Mg<sub>2</sub>Sc [P6<sub>3</sub>/mmc, hexagonal], Al<sub>Mg</sub> center, with 6.25% aluminum by r²SCAN -> lattice constant a 3.234 Å, lattice constant c 15.45 Å, mean distance from the doped site to its 12 nearest neighbours 3.166 Å, change in volume per atom -1.516 %
S<sub>4</sub>SnTi [P2/m, monoclinic] by PBE+D3(BJ) -> lattice constant a 5.570 Å, lattice constant b 3.521 Å, lattice constant c 6.246 Å
beta-gallium(III) selenide [Cc, monoclinic] by GGA-PBE -> lattice constant a 6.817 Å, lattice constant b 12.00 Å, lattice constant c 6.778 Å [measured: a = 6.66 Å (diffraction structure determination, on the paper's own axes)]
HfS<sub>2</sub> (hafnium disulfide), 2D sheet by GGA-PBEsol -> lattice constant a 3.491 Å, mean distance to the nearest neighbour 2.552 Å, height between the outermost atoms 3.130 Å, mean distance from S to its 3 nearest neighbours 2.552 Å
S<sub>3</sub>SnSr [Pnma, orthorhombic] by GGA-PBEsol -> lattice constant a 8.115 Å, lattice constant b 3.868 Å, lattice constant c 14.11 Å
Ta6SnPb [Pm-3], Ge substituting for Pb, 1 in 4 by GGA-PBEsol -> lattice constant a 5.264 Å, mean distance from the doped site to its 12 nearest neighbours 2.856 Å, change in volume per atom -1.201 %
K4SnTe4 [P-43m] by GGA-PBEsol -> lattice constant a 7.120 Å
Al<sub>5</sub>N<sub>6</sub>Sc [Cm, monoclinic], Si<sub>N</sub> center (site 5 of 6), 1 out of 18 by GGA-PBEsol -> lattice constant a 11.61 Å, lattice constant b 3.210 Å, lattice constant c 7.675 Å, mean distance from the doped site to its 4 nearest neighbours 2.329 Å, change in volume per atom 4.635 %
B<sub>2</sub>CSe [R3m, rhombohedral] by GGA-PBE -> lattice constant a 2.964 Å
Li2BaSrF6 [P4/mmm], Cd substituting for Li, 25% Cd by GGA-PBEsol -> lattice constant a 3.898 Å, lattice constant c 9.835 Å, mean distance from the doped site to its 6 nearest neighbours 2.479 Å, change in volume per atom 26.50 %
Cu<sub>2</sub>NiPt [C2/m, monoclinic] by GGA-PBEsol -> lattice constant a 8.535 Å, lattice constant b 2.631 Å, lattice constant c 4.400 Å, density 13.06 g/cm³, mean distance to the nearest neighbour 2.521 Å, β of the conventional cell 101.4 °
Ag<sub>3</sub>As (silver arsenide) [P6<sub>3</sub>cm, hexagonal] by GGA-PBEsol -> lattice constant a 7.757 Å, lattice constant c 8.161 Å